Simulation summary

Formula  Space group  System  measured  Functional  Remark  Calculated minimum vertical band gap [eV]
wurtzite BeO  P63mc  -  band gap 10.6 eV (wurtzite)  DFT-r2SCAN  -  8.347
SbYS3  R3c  at 0.5 GPa  -  DFT-PBEsol  -  1.224
SiGe3N4O2  P1  +1.6% uniaxial strain along [010]  -  GW (G₀W₀@PBEsol)  -  4.955
monoclinic VLiO3  C2/c  +3% uniaxial strain along [001], other dimensions held  unstrained VLiO3 (C2/c): band gap 3.1 eV (powder, 295 K, diffuse reflectance)  DFT-PBEsol  -  3.187
tetragonal BaO2  -  +1% uniaxial strain along [100]  -  DFT-HSE06  -  3.725
AlInO3  R32  -3% biaxial strain in the (0001) plane  -  HSE06@PBE  -  4.808
SrTiO3  P63/mmc  -  SrTiO3 (cubic perovskite): smallest direct gap 3.75 eV (Γ-Γ)  r²SCAN+SOC  -  2.242
AlIn2As2Sb  Imm2  -3% uniaxial strain along [001]  -  DFT-PBEsol  doubtful: the gap is so narrow that the bands may be crossed or inverted  0.129
Sn2SiGeO8  Cmmm  at 2 GPa  -  HSE06@PBE  -  3.425
Ti2ZnCaO6  P4/mmm  -  -  DFT-PBEsol  -  1.105
Zn2MgO3  P-3m1  +3% biaxial strain in the (0001) plane  Zn2MgO3 (alloy, P63mc): band gap 3.99 eV (film, optical transmission)  GW (G₀W₀@PBE)  -  3.151
ScAlN2  P-6m2  +3% shear strain between [1-100] and [0001]  -  B3LYP  -  3.626
alpha-SnS  -  -2.4% biaxial strain in the (100) plane  unstrained SnS (alpha-SnS, orthorhombic Pnma): smallest direct gap 1.3 eV (single crystal, 300 K, spectroscopic ellipsometry)  DFT-r2SCAN  -  1.175
Al2GaP3  P3m1  -  -  HSE06@PBE  -  2.842
h-BN  -  +1.6% uniaxial strain along [11-20]  BN (hexagonal (h-BN), P63/mmc): smallest direct gap 6.45 eV (film, doped, 300 K, photocurrent excitation spectroscopy)  PW91  -  3.502
B2NP  Cmm2  at 3 GPa  -  PBEsol0  -  2.309
W2SSeTe2  P3m1  +1.5% biaxial strain in the (0001) plane  -  HSE06@PBE  -  1.330
ScGe2SbS5  P3m1  +2% biaxial strain in the (0001) plane  -  SCAN  -  0.893
Al2SeS  R3m  at 1.5 GPa  -  PBE+D3(BJ)  -  2.407
WSeTe  P-6m2  +2% biaxial strain in the (0001) plane  -  PBE+D3(BJ)  -  0.495
tetragonal AgI  P4/nmm  +1.5% biaxial strain in the (001) plane  unstrained AgI (P63mc): band gap 2.8 eV  GFN1-xTB (tight binding)  doubtful: it relaxed to a cell whose proportions differ from the given one's by over 8%  2.839
In6TeS2Se3  -  ultrathin sheet  -  DFT-PBE  -  1.555
GeSiO4  Cmmm  -1.6% uniaxial strain along [100]  -  GW (G₀W₀@PBE)  -  5.667
GaYN2  P3m1  -1.2% biaxial strain in the (0001) plane  -  DFT-r2SCAN  -  1.817